Simulation summary

LaTaO4 [P2/c], (010) surface, 17.0 Å film by vdW-DF-cx (remark: doubtful: it includes the strain energy of another functional's geometry) => surface energy 0.84 J/m²
tetragonal InGaBi$_2$ (001) surface [P4$_2$/nmc], 19.7 Å thick film by PBE (remark: doubtful) => density of states within about 0.2 eV of the Fermi level 0.335 states/eV per atom
AlGa$_3$Se$_2$S$_2$, sheet by PBE (remark: doubtful) => ionization potential 5.79 eV
trigonal InGaP$_2$ [P3m1] by PBE+D3(BJ) (remark: doubtful: it includes the strain energy of another functional's geometry) => energy of formation -0.26 eV per atom
orthorhombic Pb$_2$HfTiO$_6$ [Pmm2] by r2SCAN => theoretical widest gap near the Fermi level 2.701 eV, theoretical gap between filled and empty levels 2.701 eV
GaAlAsSb [P3m1], (11-20) surface, 8.3 Å film by HSE06 => ionization potential 5.39 eV
rhombohedral RhPt [R-3m], neutral V$_\text{Rh}$ center, 32-atom simulation cell, Pt-rich chemical potentials by PBEsol => defect formation energy 1.49 eV
trigonal YScGaN$_3$ [P3m1], Sn$_\text{Ga}$ center, substituted fraction x = 1/4 by LDA (remark: doubtful: it includes the strain energy of another functional's geometry) => substitution energy 0.97 eV
La2ScAlO6 [R-3] by PBE (remark: doubtful: the cell is unstable against strain in DFT) => elastic constant C11 265.5 GPa, elastic constant C12 150.8 GPa, elastic constant C13 92.96 GPa, elastic constant C33 281.4 GPa, elastic constant C44 17.76 GPa
In2AlNSb2 [I-4m2], (100) surface, 4.1 Å film by PBEsol => surface energy 0.41 J/m²
tetragonal Ta$_2$Si [I4/mcm], neutral H$_\text{i}$ center, 24-atom simulation cell, Si-rich chemical potentials by PBE (remark: doubtful: it includes the strain energy of another functional's geometry) => defect formation energy 0.02 eV
cubic La$_3$YAl$_4$O$_{12}$ [Im-3m] by SevenNet-0 (machine-learned potential) => energy of formation -3.31 eV per atom
LiH [Fm-3m] by PBE+D3(BJ) => static permittivity 13.1 [expt.: static permittivity = 12.9]
β-V$_2$N, neutral Vac$_\text{N}$ center (site 2 of 2), 27-atom simulation cell by revPBE => density of states within about 0.4 eV of the Fermi level 0.700 states/eV per atom
antifluorite Ca$_2$Si by MACE-MPA-0+D3(BJ) (machine-learned potential) => shear modulus (Hill average) 31.33 GPa, Young's modulus (Hill average) 77.36 GPa, elastic constant C11 105.9 GPa, elastic constant C12 19.93 GPa, elastic constant C44 25.30 GPa, Poisson's ratio (Hill average) 0.235
wurtzite BN, neutral V$_\text{B}$ center, +1.5% biaxial (0001) strain, 48-atom supercell, B-rich conditions by MACE-MPA-0 (machine-learned potential) => defect formation energy 3.83 eV
orthorhombic GeSiO$_4$ [Cmmm] by PBEsol => energy of formation -2.22 eV per atom
wurtzite CdS [P63mc], (11-20) surface, 6.2 Å film by PBEsol => ionization potential 6.09 eV [expt.: CdS (P63mc): ionisation energy = 7.21 eV]
NbS2 [P63/mmc], sheet, 2 layers by PBE+D3(BJ) => mean distance to the nearest neighbour 2.466 Å, height between the outermost atoms 8.948 Å, mean spacing of the layers 5.808 Å
HfSi2GeO8 [P-1] by r2SCAN => hole mass (harmonic mean over directions) 1.562 m_e
tetragonal AlNbO$_4$ [I-4m2], neutral Al$_\text{Nb}$ center, 30-atom simulation cell by AM05 => net spin moment of the cell 2 μB, largest spin moment on one atom 0.614 μB
rock-salt ScN [Fm-3m] by PBE => highest zone-centre vibration of the computed cell 527.6 cm⁻¹
L12 MnNi3 [Pm-3m] by PBE => net moment 1.22 μB per atom [expt.: saturation moment per atom = 1.02 μB (atomically ordered)]
tetragonal HfZrSi$_2$O$_8$ [P-4m2], N$_\text{O}$ center (site 1 of 4), 12.5% N-doped by PBEsol (remark: doubtful) => theoretical widest gap near the Fermi level 1.567 eV
orthorhombic In$_3$Al$_2$As$_5$ (100) surface [Imm2], 4.2 Å thick film by PBE+D3 => electron affinity 3.52 eV
CrB-type VB (001) surface, 4.5 Å thick film by PBEsol => work function 4.23 eV
rutile-type ZrO$_2$ by SevenNet-0 (machine-learned potential) => energy of formation -3.33 eV per atom [expt.: ZrO2 (monoclinic, P21/c): formation enthalpy = -3.804 eV/atom]
BiSbIBr$_5$, sheet by HSE06 (remark: doubtful: it includes the strain energy of another functional's geometry) => energy of mixing from BiSbI6 and BiSbBr6 as such sheets 1.219 meV/atom
orthorhombic Si$_3$C$_2$Sn [Cmc2$_1$] by r2SCAN => density of states within about 0.4 eV of the Fermi level 0.208 states/eV per atom
rhombohedral Ge$_5$SiN$_8$ [R-3m], B$_\text{Ge}$ center (4-fold site), substituted fraction x = 1/10 by PBEsol => lattice constant a 5.691 Å, lattice constant c 13.97 Å, mean distance from the doped site to its 4 nearest neighbours 1.723 Å, change in volume per atom -3.403 %
LaCuOSe [P4/nmm], (100) surface, 8.1 Å film by PBE+D3 => ionization potential 3.59 eV
chalcopyrite AgGaSe2 [I-42d], (110) surface, 8.4 Å film by SCAN => electron affinity 4.15 eV